* Pd4SiGe3 (I4mm): PBE+rVV10L V/N 15.6 A^3/atom
* Sc2O3 (P-3m1): MACE-MPA-0 (machine-learned potential) V/N 11.3 A^3/atom [measured: Sc2O3 (Ia-3): volume 11.96 Å³/atom (diffraction)]
* antiperovskite Sr3SnO (Pm-3m, No. 221): PBE+D3(BJ) V/N 26.9 A^3/atom
* Cd3SeTe2 (P3m1, No. 156), ε_[0001] = -1%, uniaxial: r2SCAN V/N 33.0 A^3/atom
* NbNiSi4 (Amm2), at 4 GPa: WC V/N 13.2 A^3/atom
* ZrSiC2 (R3m, No. 160), +2.4% biaxial strain parallel to (0001): PBEsol V/N 13.6 A^3/atom
* CrW3C2N2 (Fmm2, No. 42), -1.2% biaxial strain parallel to (001): PBEsol V/N 9.5 A^3/atom
* ordered Al0.75In0.25N (P-43m, No. 215), at p = 3 GPa: PET-MAD-S 1.6 (machine-learned potential) V/N 11.4 A^3/atom